First-principles data

* rock-salt MgSe: r²SCAN lattice thermal conductivity (κ$_{xx}$ + κ$_{yy}$ + κ$_{zz}$)/3 at room temperature 11.65 W/m·K, average κ$_L$ at room temperature (isotopically pure) 12.05 W/m·K
* ordered Ge$_{2.5}$Si$_{0.5}$N$_4$ (F$\bar{4}$3m), (111)-plane biaxial strain: -1.5%: PET-OMat-S (machine-learned potential) lattice thermal conductivity (κ$_{xx}$ + κ$_{yy}$ + κ$_{zz}$)/3 at room temperature 43.53 W/m·K, lattice contribution to the thermal conductivity normal to the c axis at room temperature 43.23 W/m·K, κ$_L$,c(300 K) 44.12 W/m·K, average κ$_L$ at room temperature (isotopically pure) 46.34 W/m·K
* stannite SnHgCu$_2$Te$_4$: GGA-PBEsol (remark: doubtful) lattice thermal conductivity (κ$_{xx}$ + κ$_{yy}$ + κ$_{zz}$)/3 at room temperature 3.003 W/m·K, lattice contribution to the thermal conductivity normal to the c axis at room temperature 3.247 W/m·K, average κ$_L$ at room temperature (isotopically pure) 3.030 W/m·K [experimental value: thermal conductivity = 1.1 W/(m K) (295 K, less the electrons' part, lattice part)]
* Sr$_2$GeO$_4$ (I4/mmm), (001)-plane biaxial strain: +1.5%: PET-MAD-S 1.6 (machine-learned potential) lattice thermal conductivity (κ$_{xx}$ + κ$_{yy}$ + κ$_{zz}$)/3 at room temperature 7.476 W/m·K, lattice contribution to the thermal conductivity normal to the c axis at room temperature 7.769 W/m·K, κ$_L$,c(300 K) 6.890 W/m·K, average κ$_L$ at room temperature (isotopically pure) 7.514 W/m·K
* Al$_2$GaB$_2$N$_5$ (Imm2), at a pressure of 8 GPa: PET-OMAD-S (machine-learned potential) lattice thermal conductivity (κ$_{xx}$ + κ$_{yy}$ + κ$_{zz}$)/3 at room temperature 67.10 W/m·K, average κ$_L$ at room temperature (isotopically pure) 70.55 W/m·K
* ordered MgSe$_{0.5}$S$_{0.5}$ (P$\bar{4}$m2), 3/3 superlattice: GGA-PBEsol lattice thermal conductivity (κ$_{xx}$ + κ$_{yy}$ + κ$_{zz}$)/3 at room temperature 10.29 W/m·K, lattice contribution to the thermal conductivity normal to the c axis at room temperature 12.21 W/m·K, κ$_L$,c(300 K) 6.453 W/m·K, average κ$_L$ at room temperature (isotopically pure) 10.75 W/m·K
* AlGaScN$_3$ (I4mm), at a pressure of 10 GPa: PET-OMat-S (machine-learned potential) lattice thermal conductivity (κ$_{xx}$ + κ$_{yy}$ + κ$_{zz}$)/3 at room temperature 6.521 W/m·K, lattice contribution to the thermal conductivity normal to the c axis at room temperature 7.318 W/m·K, κ$_L$,c(300 K) 4.928 W/m·K, average κ$_L$ at room temperature (isotopically pure) 6.534 W/m·K
* B$_3$As$_2$Sb (I$\bar{4}$m2): PET-OMat-S (machine-learned potential) lattice thermal conductivity (κ$_{xx}$ + κ$_{yy}$ + κ$_{zz}$)/3 at room temperature 255.5 W/m·K, lattice contribution to the thermal conductivity normal to the c axis at room temperature 313.3 W/m·K, average κ$_L$ at room temperature (isotopically pure) 305.7 W/m·K
* cubic CaF$_2$: PET-MAD-S 1.6 (machine-learned potential) lattice thermal conductivity (κ$_{xx}$ + κ$_{yy}$ + κ$_{zz}$)/3 at room temperature 8.658 W/m·K, average κ$_L$ at room temperature (isotopically pure) 8.697 W/m·K [experimental value: thermal conductivity = 9.71 W/(m K) (fluorite)]
* BiRbS$_2$ (R3m): PET-OMat-S (machine-learned potential) lattice thermal conductivity (κ$_{xx}$ + κ$_{yy}$ + κ$_{zz}$)/3 at room temperature 1.291 W/m·K, lattice contribution to the thermal conductivity normal to the c axis at room temperature 1.527 W/m·K, κ$_L$,c(300 K) 0.819 W/m·K, average κ$_L$ at room temperature (isotopically pure) 1.293 W/m·K
* AgAuAl2O4 (P-6m2), +2% uniaxial strain along [0001]: PET-OMat-S (machine-learned potential) lattice thermal conductivity (κ$_{xx}$ + κ$_{yy}$ + κ$_{zz}$)/3 at room temperature 26.18 W/m·K, lattice contribution to the thermal conductivity normal to the c axis at room temperature 30.34 W/m·K, κ$_L$,c(300 K) 17.86 W/m·K, average κ$_L$ at room temperature (isotopically pure) 26.35 W/m·K
* chalcopyrite BeSiN$_2$, (110)-plane biaxial strain: +1%: PET-MAD-S 1.6 (machine-learned potential) lattice thermal conductivity (κ$_{xx}$ + κ$_{yy}$ + κ$_{zz}$)/3 at room temperature 133.8 W/m·K, lattice contribution to the thermal conductivity normal to the c axis at room temperature 127.9 W/m·K, κ$_L$,c(300 K) 145.5 W/m·K, average κ$_L$ at room temperature (isotopically pure) 138.9 W/m·K
* ZnTlF$_3$ (Pm$\bar{3}$m): r²SCAN lattice thermal conductivity (κ$_{xx}$ + κ$_{yy}$ + κ$_{zz}$)/3 at room temperature 2.202 W/m·K, average κ$_L$ at room temperature (isotopically pure) 2.211 W/m·K
* GaB$_2$As$_3$ (Imm2): PET-OMAD-S (machine-learned potential) lattice thermal conductivity (κ$_{xx}$ + κ$_{yy}$ + κ$_{zz}$)/3 at room temperature 65.44 W/m·K, average κ$_L$ at room temperature (isotopically pure) 67.81 W/m·K
* AlInSc$_2$N$_4$ (R$\bar{3}$m), (0001)-plane biaxial strain: +0.75%: PET-OMAD-S (machine-learned potential) lattice thermal conductivity (κ$_{xx}$ + κ$_{yy}$ + κ$_{zz}$)/3 at room temperature 7.734 W/m·K, lattice contribution to the thermal conductivity normal to the c axis at room temperature 9.072 W/m·K, κ$_L$,c(300 K) 5.059 W/m·K, average κ$_L$ at room temperature (isotopically pure) 7.739 W/m·K
* 1T-SnSe2 (P-3m1): PET-MAD-S 1.6+D3(BJ) (machine-learned potential) lattice thermal conductivity (κ$_{xx}$ + κ$_{yy}$ + κ$_{zz}$)/3 at room temperature 5.491 W/m·K, lattice contribution to the thermal conductivity normal to the c axis at room temperature 7.648 W/m·K, κ$_L$,c(300 K) 1.177 W/m·K, average κ$_L$ at room temperature (isotopically pure) 5.583 W/m·K [experimental value: thermal conductivity = 6.9 W/(m K) (single crystal, in the basal plane, 300 K, laser flash), thermal conductivity = 0.9 W/(m K) (single crystal, along c, 300 K, laser flash)]